Simulation summary

Within PET-OMat-S (machine-learned potential), Mg<sub>2</sub>Au<sub>4</sub>Se<sub>5</sub>S<sub>3</sub> (No. 1) is found to have a bulk modulus B of 51 GPa.

Within DFT-PBEsol, Na3ClBr2 (P-3m1) is found to have a bulk modulus B of 23 GPa.

CaAl<sub>2</sub>SnO<sub>6</sub> (No. 146) was studied in DFT-PBEsol, where its bulk modulus B equals 168 GPa.

Within DFT-PBEsol, ZrGa<sub>2</sub>Al (No. 123) is found to have a bulk modulus B of 106 GPa.

Within DFT-PBEsol, Ti<sub>2</sub>TaAl<sub>5</sub> (No. 47) is found to have a bulk modulus B of 126 GPa.

Within EAM (force field), Pt<sub>2</sub>Pd<sub>3</sub> (No. 139) is found to have a bulk modulus B of 253 GPa.

Within PET-MAD-S 1.6+D3(BJ) (machine-learned potential), NaYPoTe (No. 166) is found to have a bulk modulus B of 32 GPa.

Within LC-ωPBE+SOC, Cs4Cd2SnSi (Amm2) is found to have a bulk modulus B of 14 GPa.

TiPt2S2Se4 (C2/m) was studied in HSE06+D3(BJ), where its bulk modulus B equals 53 GPa.

Ge3Si2C (I-4m2) was studied in PET-MAD-S 1.6 (machine-learned potential), where its bulk modulus B equals 100 GPa.

TiNb<sub>2</sub>N (No. 129) was studied in DFT-PBEsol, where its bulk modulus B equals 205 GPa.

Within MACE-MPA-0 (machine-learned potential), Ga<sub>5</sub>Al<sub>3</sub>N<sub>7</sub>Sb (No. 156) is found to have a bulk modulus B of 105 GPa.

As measured, Mn2Fe3 (alloy, Fm-3m) has a bulk modulus of 123 GPa (293 K, ultrasonic pulse-echo overlap). Mn2Fe3 (Fmmm) was studied in MEAM (force field), where its bulk modulus B equals 158 GPa.

Hf<sub>2</sub>PbSiO<sub>8</sub> (No. 35) was studied in DFT-PBEsol, where its bulk modulus B equals 208 GPa.

Within optB88-vdW, Ba<sub>2</sub>Ca<sub>8</sub>ZnCd (No. 139) is found to have a bulk modulus B of 18 GPa.

ZrTiGe2Te2 (P4mm) was studied in DFT-PBEsol, where its bulk modulus B equals 100 GPa.

ScZnAlO<sub>4</sub> (No. 160) was studied in MACE-MPA-0 (machine-learned potential), where its bulk modulus B equals 171 GPa.

Within SevenNet-0 (machine-learned potential), Ba2ZnH6 (P-3m1) is found to have a bulk modulus B of 39 GPa.

Within hybrid DFT (HSE06), TiRhGe (No. 194) is found to have a bulk modulus B of 197 GPa.

Ba<sub>2</sub>AuCu (No. 225) was studied in hybrid DFT (HSE06), where its bulk modulus B equals 26 GPa.

ZrSc<sub>7</sub>Sn<sub>4</sub> (No. 121) was studied in PET-OMat-S (machine-learned potential), where its bulk modulus B equals 67 GPa.

Zn<sub>2</sub>OS (No. 122) was studied in DFT (LDA), where its bulk modulus B equals 117 GPa.

Rb4SSe (R-3m) was studied in r²SCAN+rVV10, where its bulk modulus B equals 18 GPa.

Within EAM (force field), Au<sub>3</sub>Cu<sub>5</sub> (No. 65) is found to have a bulk modulus B of 117 GPa.

Within PET-MAD-S 1.6 (machine-learned potential), Ba4H4IBr3 (I4mm) is found to have a bulk modulus B of 29 GPa.

Within DFT-PBEsol, Ta6GaSb (Pm-3) is found to have a bulk modulus B of 197 GPa.

Within hybrid DFT (HSE06), MgSSeTeZn2 (Cm, monoclinic) is found to have a bulk modulus B of 55 GPa.

Within DFT-PBEsol, Pb<sub>2</sub>Ge<sub>3</sub>Si<sub>3</sub> (No. 38) is found to have a bulk modulus B of 58 GPa.

HfZr<sub>3</sub>Nb<sub>4</sub>N<sub>4</sub> (No. 107) was studied in DFT-PBEsol, where its bulk modulus B equals 217 GPa.

Within PET-MAD-S 1.6 (machine-learned potential), magnesium germanium nitride (MgGeN<sub>2</sub>) (No. 166) (remark: doubtful: the cell is unstable against strain in DFT) is found to have a bulk modulus B of 89 GPa.

Within rVV10, Bi4O2S2TeSe (Cm) is found to have a bulk modulus B of 29 GPa.

Within DFT-PBEsol, NaLa2TaS5O (P1) is found to have a bulk modulus B of 46 GPa.